First-principles data

Q: What does DFT-LDA give for a nanosheet of trigonal In₂SeS in P3m1 (2 layers)?
A: The valence band maximum below the vacuum level is 5.95 eV.

Task: estimate the rSCAN result for triclinic Li₉Al₄ in P1̄.
Answer: calculated band-gap energy 0.00 eV

Task: estimate the SevenNet-0 (machine-learned potential) result for rhombohedral NaBiSeTe in R3m (remark: without LO-TO splitting).
Answer: highest Γ-point phonon frequency 144 cm⁻¹

Q: What does DFT (PBEsol) give for monoclinic Ti₇NbN₈ in C2/m?
A: The mean density of states in a window of roughly ±0.4 eV centred on EF is 0.399 states/eV per atom.

Task: estimate the PBE0@PBE result for a nanosheet of monoclinic SnGeBi₄Te₈ in C2/m (2 layers).
Answer: calculated Eg (direct) 1.414 eV

Q: What does SevenNet-l3i5 (machine-learned potential) give for the (100) surface of Ba2SnPbO6 in I4/m (5.9 Å film)?
A: The surface formation energy is 0.69 J/m2.

Q: What does r2SCAN meta-GGA give for rhombohedral InBP₂(112̄0) in R3m (5.4 Å film)?
A: The valence band maximum below the vacuum level is 4.29 eV.

Q: What does r2SCAN meta-GGA give for tetragonal IrRhAl₂ in P4/mmm?
A: The lattice parameter a is 2.984 Å and the c-axis length is 5.977 Å.

In experiments on bulk CdS (P63mc), the band gap is 2.58 eV (at 1.3 K).
Task: estimate the DFT (PBEsol) result for the (112̄0) surface of greenockite (cadmium monosulfide) (10.3 Å film).
Answer: calculated band-gap energy 1.73 eV

Task: estimate the DFT (PBE) result for cubic Sr₂ZrPbO₆ in Fm3̄m.
Answer: bulk modulus K 133 GPa

Task: estimate the DFT (PBEsol) result for trigonal PbSn₂SSe₂(101̄0) in P3̄m1 (10.9 Å film).
Answer: electron affinity (EA) 4.40 eV

Q: What does PBE+D3(BJ) give for rhombohedral Ga₂NAs(112̄0) in R3m (7.2 Å film)?
A: The electron affinity (EA) is 4.35 eV.

Task: estimate the r2SCAN meta-GGA result for monoclinic TaNbO₅(010) in Cm (7.7 Å film).
Answer: calculated Eg (direct) 3.214 eV

Q: What does DFT (PBE) give for B2 iron monoaluminide(110) (8.1 Å film)?
A: The vacuum work function is 4.57 eV.

Q: What does TPSS give for tetragonal ditantalum boride in I4/mcm?
A: The mean density of states in a window of roughly ±0.4 eV centred on EF is 0.443 states/eV per atom.

Q: What does DFT (PBE) give for orthorhombic WSiGe(010) in Cmmm (8.0 Å film) (remark: doubtful: it includes the strain energy of another functional's geometry)?
A: The surface formation energy is 1.65 J/m2.